Computed values

MgAl (R-3m)
functional: MEAM (force field)
lowest optical phonon at the zone centre (negative if imaginary): 160.2 cm⁻¹

AgHgAsS3 (Cc), +0.5% biaxial strain in the (001) plane
functional: DFT-PBE
volume: 24 Å³/atom
observed: unstrained AgHgAsS3 (Cc): volume = 21.86 Å³/atom (diffraction)

SnWO5 (Pm)
functional: HSE06@PBE
theoretical smallest direct gap: 2.646 eV

V6FePt (Pm-3)
functional: SevenNet-l3i5 (machine-learned potential)
remark: without LO-TO splitting
highest zone-center phonon frequency: 254 cm-1

Ni2GaBi (Pmn21), biaxially strained by -1.6% in the (001) plane
functional: DFT-PBE
volume: 16 Å³/atom

Fe4Zr2Ti2Ge7 (Fmm2)
functional: DFT-PBE
lattice constant a: 5.101 Å
lattice constant b: 18.77 Å
lattice constant c: 18.76 Å

LiCNi3 (Pm-3m)
functional: r2SCAN+rVV10
density of states within about 0.2 eV of the Fermi level: 0.599 states/eV per atom
spin polarisation near the Fermi level: 47.44 %
largest spin moment on one atom: 0.281 μB

HfZrO4 (P-4m2), +3% uniaxial strain along [110], other dimensions held
functional: MS2
theoretical smallest direct gap: 4.433 eV

BiGaS2Te (Imm2)
functional: DFT-PBEsol
formation energy: -0.3 eV/atom

TlAlPAs (P3m1)
functional: PET-OMat-S (machine-learned potential)
remark: without LO-TO splitting
highest zone-center phonon frequency: 356 cm-1

Na2TaNbO6 (R3)
functional: HSE06@PBE
theoretical band gap: 4.6 eV

MgSnSTe (P4/mmm)
functional: MACE-MPA-0 (machine-learned potential)
shear modulus (Hill average): 23.47 GPa
Young's modulus (Hill average): 60.26 GPa
elastic constant C11: 89.92 GPa
elastic constant C12: 43.96 GPa
elastic constant C13: 19.01 GPa
elastic constant C33: 79.57 GPa

Ca (calcium metal) (Fm-3m), under an applied pressure of 8 GPa
functional: rSCAN
density of states within about 0.2 eV of the Fermi level: 0.853 states/eV per atom
mean Fermi velocity: 2.954 10⁵ m/s

Pb2Ge3C5 (C2), on the lattice of Pb2Si3C5
functional: DFT-PBEsol
theoretical band gap: 1.5 eV

Mo3ReS8 (Pmm2)
functional: GFN1-xTB (tight binding)
remark: doubtful: it relaxed to a cell whose proportions differ from the given one's by over 8%
volume: 18 Å³/atom

TlNbO3 (thallium metaniobate) (Pbcm)
functional: DFT-PBEsol
remark: without LO-TO splitting
highest zone-center phonon frequency: 893 cm-1

MnAu2 (I4/mmm)
functional: MACE-MPA-0 (machine-learned potential)
volume: 17 Å³/atom

Co (Fm-3m)
functional: DFT-PBE
elastic constant C12: 175.3 GPa
elastic constant C44: 146.4 GPa
largest spin moment on one atom: 1.642 μB
Poisson's ratio (Hill average): 0.295
longitudinal speed of sound in a polycrystal: 6.231 km/s
transverse speed of sound in a polycrystal: 3.357 km/s
observed: C12 = 160 GPa (298 K), C44 = 92 GPa (298 K), Poisson's ratio = 0.337 (β (fcc), 298 K); Co (P63/mmc): transverse speed of sound = 3000 m/s; Co (cubic close-packed (fcc), nanocrystalline, Fm-3m): ordered moment = 1.8 μB (film, 21.6 nm, for Co, 300 K, SQUID magnetometry); Co (fcc + hcp): longitudinal speed of sound = 5.749 km/s (polycrystal, cast, mixed 33% fcc and 67% hcp)

ScTaO4 (scandium orthotantalate) (P21), biaxially strained by +3% in the (100) plane
functional: DFT-PBEsol
hole mass (harmonic mean over directions): 1.010 m_e
energy relative to the unstrained cell: 22.43 meV/atom
mean in-plane stress, positive in tension: 10.82 GPa

MoOS (P4/nmm)
functional: WC
remark: without LO-TO splitting
highest zone-center phonon frequency: 714 cm-1

CdSn2O3 (P4/nmm)
functional: rev-vdW-DF2
formation energy: -1.2 eV/atom

Sc4O3S3 (P2/m), at 12 GPa
functional: DFT-r2SCAN
lattice constant a: 6.010 Å
lattice constant b: 3.276 Å
lattice constant c: 7.350 Å
density: 3.782 g/cm³
mean distance to the nearest neighbour: 2.202 Å
shortest distance from O to its first shell of neighbours: 2.059 Å

ZrN (zirconium(III) nitride) (P63/mmc), biaxially strained by +3% in the (0001) plane
functional: revPBE
remark: doubtful
mean Fermi velocity: 4.489 10⁵ m/s

As2Se3 (arsenic(III) selenide), free-standing 2D crystal, +1.6% uniaxial strain along the shortest lattice vector
functional: DFT (LDA)
theoretical band gap: 1.4 eV

ScGa2AlO6 (R3), biaxially strained by -2% in the (0001) plane
functional: DFT-PBEsol
lattice constant a: 4.939 Å
lattice constant c: 13.63 Å
density: 5.320 g/cm³
mean distance to the nearest neighbour: 1.905 Å
shortest distance from Al to its first shell of neighbours: 1.872 Å
longest distance from Al to its first shell of neighbours: 1.974 Å

rutile TiO2 (P42/mnm), -1% biaxial strain in the (001) plane
functional: PET-OMat-S (machine-learned potential)
remark: without LO-TO splitting
highest zone-center phonon frequency: 787 cm-1
observed: unstrained TiO2 (rutile, P42/mnm): highest zone-centre phonon = 826 cm⁻¹ (Raman)

Ti3Mo3C2N4 (P-3m1), +1.2% shear strain between [11-20] and [1-100]
functional: DFT-PBE
density of states within about 0.4 eV of the Fermi level: 0.459 states/eV per atom

TaReS2Se2 (P3m1)
functional: DFT-PBEsol
net magnetic moment: 0.0 μB/atom

PtB (P63/mmc)
functional: DFT-PBEsol
formation energy: 0.2 eV/atom

AgCu2Ni (F-43m)
functional: SevenNet-0 (machine-learned potential)
lowest optical phonon at the zone centre (negative if imaginary): 135.7 cm⁻¹

Co3Pb2S2 (R-3m)
functional: DFT-PBEsol
net magnetic moment: 0.1 μB/atom

HfSnS4 (C2/m)
functional: rev-vdW-DF2
formation energy: -1.1 eV/atom